Calculated properties

ZrWSe2Te2 in P3m1 by r2SCAN+rVV10 (remark: doubtful: it includes the strain energy of another functional's geometry) => ΔH_f -0.65 eV/atom
B1 CdS by DFT (r2SCAN) => ΔH_f -0.71 eV/atom [experiment: CdS (P63mc): formation enthalpy = -0.839 eV/atom (single crystal, 298 K)]
orthorhombic ordered Hf₀.₅Ti₀.₅O₂ in Pmn2₁ by vdW-DF2 (remark: doubtful: it includes the strain energy of another functional's geometry) => ΔH_f -3.60 eV/atom [experiment: HfTiO4 (orthorhombic alpha-PbO2 type, disordered, Pbcn): formation enthalpy = -2034 kJ/mol, or -3.513 eV/atom (powder, 298 K, oxide-melt solution calorimetry with tabulated oxide enthalpies)]
orthorhombic BiSbS₃ in Pnma by DFT (PBEsol) => ΔH_f -0.35 eV/atom
monoclinic ZrGe₃O₈ in P2/c, P2/c-type order, 25% pairs of dissimilar atoms by DFT (PBE) (remark: doubtful: it includes the strain energy of another functional's geometry) => ΔH_f -1.98 eV/atom
ScGa3O6 in Cm by DFT (PBE) (remark: doubtful: it includes the strain energy of another functional's geometry) => ΔH_f -2.16 eV/atom
hexagonal zirconium molybdenum telluride (ZrMoTe₄) in P-6m2 by DFT (PBEsol) (remark: doubtful: it includes the strain energy of another functional's geometry) => ΔH_f -0.49 eV/atom
trigonal W₃VS₄Te₄ in P3m1 by PBE+D3(BJ) => ΔH_f -0.52 eV/atom